We ran r2SCAN+rVV10 on triclinic tin tungstate (P-1, No. 2) and found that its bulk modulus is 43 GPa. As measured, SnWO4 (Pnna) has a bulk modulus of 73.6 GPa (synchrotron powder XRD in a diamond-anvil cell).
We ran G0W0 from r2SCAN on hexagonal tantalum disulfide (P6_3/mmc, No. 194) and found that its narrowing of the bands at the Fermi level by G0W0 from r2SCAN is -2 %, its occupied bandwidth by G0W0 from r2SCAN is 6.61 eV and its quasiparticle weight Z at the Fermi level by G0W0 from r2SCAN is 0.64.